Compound; Space group; System; Functional; Remark; Result; experiment
SnGeBi4Se8; -; isolated sheet, strained +1% along both in-plane axes; r2SCAN; doubtful; vacuum work function 5.9 eV; -
Ti-Ta-Nb-Co compound TiTaNbCo9; P4mm; -1.5% biaxial strain parallel to (110); MACE-MPA-0 (machine-learned potential); -; average volume per atom 12 Å³/atom; -
Mg4Zn3O7; R-3m; +1.2% biaxial strain in the (0001) plane; MACE-MPA-0 (machine-learned potential); -; "elastic strain energy 2.998 meV per atom; half-trace of the in-plane stress tensor (compression negative) 3.977 GPa"; -
spinel magnesium gallate; Fd-3m; 6 GPa; PBEsol; without LO-TO splitting; highest optical phonon frequency at Γ 709 cm-1; MgGa2O4 (alloy, Fd-3m) at ambient pressure: highest zone-centre phonon = 744 cm⁻¹ (Raman)
potassium thallium iron fluoride KTl2FeF6; Fm-3m; -; PBE+U; -; magnetization M 0.5 μB per atom; -
delta-molybdenum mononitride; P6_3mc; -3% strain applied along the [0001] axis; PBEsol; -; "a-axis length 5.740 Å; c-axis lattice parameter 5.459 Å; crystal density 9.379 g/cm^3; mean nearest-neighbour (NN) spacing 2.120 Å; shortest N–neighbor distance in the first coordination shell 2.109 Å; d_max from N to its first coordination shell 2.179 Å"; "unstrained MoN (hexagonal): density = 9.18 g/cm³ (theoretical (full) density); unstrained MoN (hexagonal, N superlattice, P63mc): a = 5.725, c = 5.608 Å"
Cr-Co compound CrCo3; R-3m; -; vdW-DF; doubtful: it includes the strain energy of another functional's geometry; enthalpy of formation 0.1 eV atom⁻¹; -
magnesium zinc oxide MgZn2O3; Cmc2_1; +3% biaxial strain parallel to (001); PBE+D3(BJ); -; calculated Eg 1.5 eV; MgZn2O3 (alloy, P63mc): band gap = 3.99 eV (film, optical transmission)